Simulation summary

Ga3InN4 (Cm), biaxially strained by +0.5% in the (100) plane | DFT (PBE) | unit-cell edge length a 12.19 Å | b-axis lattice constant 3.320 Å | lattice constant c 5.773 Å | mass per unit volume 6.117 g/cm3 | average nearest-neighbor distance ⟨dNN⟩ 1.994 Å | shortest center-to-vertex distance in the Ga coordination polyhedron 1.944 Å
Y4Sb2Te3 (P-43m) | DFT (LDA) | V/N 37.0 Å^3/atom
CaLaCo2O6 (Fm-3m) | DFT (r2SCAN) | total magnetic moment per atom 0.41 μB per atom
CdGe2SnO5 (P3m1) | r²SCAN+rVV10 | average DOS within approximately ±0.2 eV of the Fermi level 0.077 states/eV per atom
Sc2LuLaO6 (P-3m1) | DFT (PBEsol) | V/N 13.9 Å^3/atom
Ni3Ag2 (R-3m) | DFT (PBEsol) | spin polarization ratio near the Fermi energy -68.81 %
palladium (Fm-3m) | DFT (r2SCAN) | elastic constant C44 64.81 GPa; vs experiment: C44 = 71.7 GPa (fcc, 298 K)
GaS (P-6m2) | PBE+D3(BJ) (remark: without LO-TO splitting) | maximum zone-center phonon frequency (no LO-TO splitting) 360 cm^-1; vs experiment: GaS (β, P63/mmc): highest zone-centre phonon = 359.9 cm⁻¹ (298 K, A1g mode, Raman)
t-zirconia, biaxially strained by +2% in the (110) plane | DFT (PBEsol) | unit-cell edge length a 3.608 Å | lattice constant c 5.280 Å | mass per unit volume 5.957 g/cm3 | average nearest-neighbor distance ⟨dNN⟩ 2.074 Å | shortest center-to-vertex distance in the Zr coordination polyhedron 2.074 Å | distance from Zr to its farthest first-shell neighbor 2.074 Å; vs experiment: unstrained ZrO2 (P42/nmc): a = 3.599, c = 5.159 Å (powder X-ray diffraction); unstrained ZrO2 (tetragonal, P42/nmc): density = 6.1 g/cm³
ScGaLu2O6 (P-6m2) | DFT (LDA) | hole effective mass mh* harmonically averaged over directions 1.404 m0
InCa3 (Fm-3m), biaxially strained by -2% in the (001) plane | DFT (r2SCAN) | mass per unit volume 3.035 g/cm3 | average nearest-neighbor distance ⟨dNN⟩ 3.471 Å | shortest center-to-vertex distance in the Ca coordination polyhedron 3.471 Å | distance from Ca to its farthest first-shell neighbor 3.471 Å | εzz (z normal to the (001) plane) 2.695 %
HGaO2 (Pnnm) | DFT (r2SCAN) | mass per unit volume 5.532 g/cm3 | average nearest-neighbor distance ⟨dNN⟩ 1.403 Å | unit-cell edge length a 4.264 Å | b-axis lattice constant 4.878 Å | lattice constant c 2.965 Å | shortest distance between gallium and a neighbouring atom 1.991 Å; vs experiment: HGaO2 (phase not stated): density = 5.23 g/cm³ (orthorhombic)
VTa4TiC4 (C2/m) | DFT (PBEsol) | shortest center-to-vertex distance in the Ti coordination polyhedron 2.164 Å | distance from Ti to its farthest first-shell neighbor 2.167 Å
In2SeS (P-6m2) | SevenNet-l3i5+D3(BJ) (machine-learned potential) | isotropic shear modulus μ (Hill approximation) 12.75 GPa | VRH-averaged elastic modulus E 33.99 GPa | elastic constant C11 68.40 GPa | elastic constant C12 35.39 GPa | elastic constant C13 16.32 GPa | elastic constant C33 46.32 GPa
Cd2AsCl (R3m), +2.4% biaxial strain in the (0001) plane, other dimensions held | DFT (PBEsol) | elastic strain energy 9.575 meV/atom | mean in-plane stress σ∥ (positive = tensile) 2.266 GPa
NiAl (R-3m) | DFT (PBE) | V/N 12.6 Å^3/atom; vs experiment: NiAl (Pm-3m): volume = 11.96 Å³/atom (diffraction)
Mn2SSe (R-3m), biaxially strained by +1.2% in the (11-20) plane | DFT (PBEsol) (remark: not the ground state) | average DOS within approximately ±0.2 eV of the Fermi level 0.602 states/eV per atom | average Fermi velocity 4.564 10⁵ m/s | spin polarization ratio near the Fermi energy -17.90 % | max. atomic spin moment ms 3.765 μB | elastic strain energy 1.697 meV/atom | mean in-plane stress σ∥ (positive = tensile) 1.420 GPa
HfZrS2Se2 (P1), P1 order with 50% unlike pairs | DFT (r2SCAN) | E_rel (reference: C2 ordering, 67% unlike pairs) 0.387 meV/atom
W2CaBaS6 (P4/mmm) | DFT (PBEsol) | mass per unit volume 5.859 g/cm3 | average nearest-neighbor distance ⟨dNN⟩ 2.526 Å | unit-cell edge length a 4.720 Å | lattice constant c 9.383 Å | mean distance between the barium site and the 12 closest atoms 3.390 Å
MnK6O4 (P63mc), in the ferromagnetic phase | DFT (r2SCAN) | total magnetic moment per atom 0.45 μB per atom
Nb2S5 (C2/m) | DFT (PBE) | bulk modulus 27 GPa
defect chalcopyrite zinc thiogallate (I-4) | WC | calculated band-gap energy 2.27 eV
Cd2SrAs2 (P-3m1), biaxially strained by +2.4% in the (0001) plane | HSE06@PBE | calculated minimum direct band gap 0.632 eV
2H-lead iodide (P-3m1), biaxially strained by -1.5% in the (0001) plane | r²SCAN+D3(BJ) | elastic strain energy 1.763 meV/atom | mean in-plane stress σ∥ (positive = tensile) -0.447 GPa
Sn3PbS2Se2, sheet, +3% biaxial strain in its plane | DFT (PBE) (remark: doubtful) | electron affinity χ 3.19 eV
Ca3SiS (P3m1) | WC | formation energy per atom -0.91 eV per atom
TaNb3O8 (C222), biaxially strained by -2% in the (100) plane | DFT (r2SCAN) | unit-cell edge length a 5.778 Å | b-axis lattice constant 8.655 Å | lattice constant c 5.596 Å | mass per unit volume 6.974 g/cm3 | average nearest-neighbor distance ⟨dNN⟩ 1.986 Å | shortest center-to-vertex distance in the Nb coordination polyhedron 1.952 Å
α-TiNBr (Pmmn), -4.5% uniaxial strain along [001], other dimensions held | PBE+D3(BJ) | min. optical phonon freq. at Γ (imag. as negative) 80.04 cm^-1
Ba2SbI (P4/mmm) | revPBE+D3(BJ) | average DOS within approximately ±0.2 eV of the Fermi level 0.109 states/eV per atom
Al4P2AsSb (Pmm2), uniaxial [010] strain of -2% | PBE+D3 | elastic strain energy 3.287 meV/atom | uniaxial stress σ (positive in tension) -2.281 GPa
Pb2NbSnO6 (P4/mmm) | DFT (PBE) | average DOS within approximately ±0.2 eV of the Fermi level 0.347 states/eV per atom
Zn2MgO3 (P3m1), biaxially strained by +3% in the (10-10) plane | DFT (PBEsol) | calculated minimum direct band gap 0.980 eV; vs experiment: Zn2MgO3 (alloy, P63mc): band gap = 3.99 eV (film, optical transmission)